{"compound": "LaGaAl3", "space_group": "#42", "method": "DFT-PBEsol", "cell parameter a [Å]": 6.034, "lattice parameter b [Å]": 6.036, "unit cell dimension c [Å]": 11.12, "ρ [g/cm³]": 4.747, "average nearest-neighbor distance [Å]": 2.699, "mean La–neighbor distance (16 nearest neighbors) [Å]": 3.386}
{"compound": "NaICl2", "space_group": "#15", "system": "+1% biaxial strain in the (001) plane", "method": "hybrid DFT (HSE06)", "cell parameter a [Å]": 15.28, "lattice parameter b [Å]": 4.352, "unit cell dimension c [Å]": 8.140, "ρ [g/cm³]": 2.821, "average nearest-neighbor distance [Å]": 2.618, "distance from sodium to the closest atom in its first coordination shell [Å]": 2.794}
{"compound": "hexagonal La2O3", "space_group": "#164", "method": "DFT (r2SCAN)", "cell parameter a [Å]": 3.935, "unit cell dimension c [Å]": 6.126, "ρ [g/cm³]": 6.585, "average nearest-neighbor distance [Å]": 2.438, "mean La–neighbor distance (7 nearest neighbors) [Å]": 2.533, "observed": "a = 3.93, c = 6.12 Å (powder X-ray diffraction), density 6.51 g/cm³ (approximate)"}
{"compound": "ScPdCuSn", "space_group": "#216", "method": "DFT (r2SCAN)", "cell parameter a [Å]": 6.464, "ρ [g/cm³]": 8.203, "average nearest-neighbor distance [Å]": 2.799}
{"compound": "ordered In0.5Ga0.25Al0.25Se", "space_group": "#5", "method": "DFT (r2SCAN)", "cell parameter a [Å]": 9.880, "lattice parameter b [Å]": 8.676, "unit cell dimension c [Å]": 7.195, "ρ [g/cm³]": 4.751, "average nearest-neighbor distance [Å]": 2.599, "angle between the a and c axes of the conventional cell [deg]": 133.3}
{"compound": "CaRu2O6", "space_group": "#162", "method": "DFT (r2SCAN)", "cell parameter a [Å]": 5.213, "unit cell dimension c [Å]": 4.780, "ρ [g/cm³]": 4.993, "average nearest-neighbor distance [Å]": 1.980}
{"compound": "Mg4GeSe5", "space_group": "#87", "system": "+1.5% biaxial strain in the (001) plane", "method": "DFT (r2SCAN)", "cell parameter a [Å]": 8.853, "unit cell dimension c [Å]": 5.469, "ρ [g/cm³]": 4.375, "average nearest-neighbor distance [Å]": 2.735, "distance from selenium to the closest atom in its first coordination shell [Å]": 2.735, "largest Se–ligand distance in the first coordination shell [Å]": 2.845}
{"compound": "LiGaSeS", "space_group": "I212121", "method": "DFT (r2SCAN)", "cell parameter a [Å]": 5.657, "lattice parameter b [Å]": 5.787, "unit cell dimension c [Å]": 10.54, "ρ [g/cm³]": 3.612, "average nearest-neighbor distance [Å]": 2.360}
{"compound": "CdSiN2", "space_group": "I-42d", "system": "at 15 GPa", "method": "DFT (r2SCAN)", "cell parameter a [Å]": 4.719, "unit cell dimension c [Å]": 7.893, "ρ [g/cm³]": 6.367, "average nearest-neighbor distance [Å]": 1.841, "distance from nitrogen to the closest atom in its first coordination shell [Å]": 1.715, "largest N–ligand distance in the first coordination shell [Å]": 1.715}
{"compound": "Sc2SbSe", "space_group": "#187", "method": "DFT (r2SCAN)", "cell parameter a [Å]": 4.008, "unit cell dimension c [Å]": 6.730, "ρ [g/cm³]": 5.155, "average nearest-neighbor distance [Å]": 2.847}
{"compound": "SrAuP", "space_group": "#187", "method": "DFT (r2SCAN)", "cell parameter a [Å]": 4.335, "unit cell dimension c [Å]": 12.80, "ρ [g/cm³]": 7.547, "average nearest-neighbor distance [Å]": 2.759}
{"compound": "ScAl5N6", "space_group": "P3m1", "system": "+3% biaxial strain in the (0001) plane", "method": "DFT (r2SCAN)", "cell parameter a [Å]": 3.257, "unit cell dimension c [Å]": 14.94, "ρ [g/cm³]": 3.192, "average nearest-neighbor distance [Å]": 1.913, "distance from aluminum to the closest atom in its first coordination shell [Å]": 1.885, "largest Al–ligand distance in the first coordination shell [Å]": 1.953}